{"formula": "triclinic Hf2SSe3", "sg": "P-1, #2", "xc": "r2SCAN+rVV10", "lowest q = 0 optical phonon frequency ν_opt (minus sign if imaginary) [cm⁻¹]": 53.93}
{"formula": "cubic CoS (cobalt(II) sulfide)", "sg": "F-43m, #216", "xc": "WC", "formation enthalpy [eV per atom]": -0.44, "experiment": "CoS (P63/mmc): formation enthalpy = -80.8 kJ/mol (298 K)"}
{"formula": "rhombohedral BaCuSn2", "sg": "R-3m, #166", "xc": "MACE-MPA-0 (machine-learned potential)", "remark": "without LO-TO splitting", "highest-frequency Γ mode without LO–TO splitting [cm⁻¹]": 124}
{"formula": "Y2VAu3", "sg": "R-3m", "xc": "GGA-PBEsol", "elastic stiffness coefficient c13 [GPa]": 82.16, "elastic stiffness coefficient c33 [GPa]": 186.4, "elastic stiffness coefficient c44 [GPa]": 43.09, "max. atomic spin moment ms [μ_B]": 2.250, "Voigt-Reuss-Hill Poisson ratio ν_VRH": 0.347, "speed of sound (longitudinal, polycrystalline) [km/s]": 3.708}
{"formula": "tetragonal TiCu3", "sg": "P4/mmm, #123", "xc": "PET-OMat-S (machine-learned potential)", "formation enthalpy [eV per atom]": 0.11}
{"formula": "trigonal RbGeSbBr6", "sg": "P312, #149", "case": "[0001] axis strained uniaxially by +2%", "xc": "HSE", "theoretical lowest direct band-gap energy E_dir [eV]": 3.486}
{"formula": "2H-gold", "xc": "GGA-PBEsol", "atomic volume [Å³/atom]": 17.0, "experiment": "volume = 17.77 Å³/atom (diffraction)"}
{"formula": "cubic KSrP", "sg": "F-43m, #216", "xc": "vdW-DF2", "Hill shear modulus [GPa]": 13.95, "aggregate Young's modulus Y (VRH) [GPa]": 35.59, "elastic stiffness coefficient c11 [GPa]": 53.87, "elastic stiffness coefficient c12 [GPa]": 12.82, "elastic stiffness coefficient c44 [GPa]": 10.72}